Calculated properties

## C40 VSi2, uniaxial strain ε = +1% along [0001]
LDA results
density of states N(E) averaged over approximately EF ± 0.2 eV: 0.603 states/eV per atom

## Ga4B3As7 [R3, No. 146]
r2SCAN results
D_calc: 5.373 g cm⁻³
mean nearest-neighbor separation: 2.191 Å
cell length a: 9.885 Å
unit-cell edge length c: 9.158 Å
⟨d⟩ from the B site to its 4 NNs: 2.136 Å

## PbZrO3 [R-3], +1.5% uniaxial strain along [0001]
HSE06 results
remark: doubtful: it relaxed to a cell whose proportions differ from the given one's by over 8%
calculated minimum direct energy gap: 4.908 eV
hole effective mass mh* harmonically averaged over directions: 0.684 m_0
strain energy per atom: 0.303 meV per atom
applied uniaxial stress (σ > 0 for tension): 0.079 GPa

## Rh2Co [Cm], spins 120° spiral
LDA results
highest spin magnetic moment among all atomic sites: 1.083 μ_B
energy referenced to the solution from a parallel initial spin alignment: 95.98 meV per Co atom

## In2GaBSb4 [I-42m, No. 121]
PBEsol0 results
calculated minimum direct energy gap: 0.931 eV

## Hf2ZrVN4 [Pmmm, No. 47], P = 6 GPa
MACE-MPA-0 (machine-learned potential) results
atomic volume: 11.0 Å3/atom

## ordered Sn3.5Si2.5Pb [R3m, No. 160]
r2SCAN results
D_calc: 5.449 g cm⁻³
mean nearest-neighbor separation: 2.638 Å
cell length a: 4.371 Å
unit-cell edge length c: 76.58 Å
⟨d⟩ from the Pb site to its 4 NNs: 2.818 Å

## RuAl2 [I4/mmm, No. 139], (100) biaxial strain, ε = +0.75%
BLYP results
calculated energy gap: 0.00 eV
measured: unstrained RuAl2 (Fddd): band gap = 0.3 eV (polycrystal, 95% dense, Arrhenius fit of resistivity above 500 K)